According to HSE06, FeSi-type RuSi in P2$_1$3 has a computed minimum direct band gap of 0.83 eV and a computed band-gap energy (incl. SOC) of 0.65 eV. Experiment gives RuSi (P213) a band gap of 0.31 eV (activated resistivity). At the r2SCAN level, a (210) slab of Y$_3$Si in Pnma shows a work function φ of 3.04 eV. At the r2SCAN+DMFT at 600 K with a fixed double counting level, Fe$_5$Al$_4$Si in P4/mmm shows a percentage of magnetic-ion-derived states at the poorer edge of the DMFT gap E$_g$, reported as 0 if E$_g$ is zero or set by a wide band of 0.00 %. According to r2SCAN+U, delafossite CuGaO$_2$ in R$\bar{3}$m has a ΔH$_f$ of -1.60 eV per atom. At the OFR2 level, L10 NiPt in P4/mmm shows a ΔH$_f$ of -0.10 eV per atom. In experiments on Pt0.5Ni0.5 (alloy, Fm-3m), the formation enthalpy is -9.264 kJ/mol (298 K, solid solution, from solid Pt and Ni). At the r2SCAN level, Ti$_6$GaC$_3$ in P2$_1$/m (remark: the magnetic order is undecided) shows a net magnetization of 0.04 μB per atom. According to HSE06, La2O2Te in I4/mmm has a net magnetization of 0.00 μB per atom. At the diffusion Monte Carlo on cohesion (with LDA's fixed nodes, against r2SCAN) level, Ca$_5$P$_8$ in C2/m shows a DMC correction to the cohesive energy of -0.20 eV per atom. According to HSE06, LiVN$_2$ in Pna2$_1$ has a computed minimum direct band gap of 2.68 eV. At the r2SCAN level, KSr$_4$(BO$_3$)$_3$ in Ama2 shows a net magnetization of 0.00 μB per atom. According to r2SCAN+rVV10, BaCdPF in P4/nmm has a net magnetization of 0.00 μB per atom. At the HSE06 level, Ba$_2$NdRuO$_6$ in C2/m (remark: 4f levels left out) shows a computed bandgap of 2.32 eV.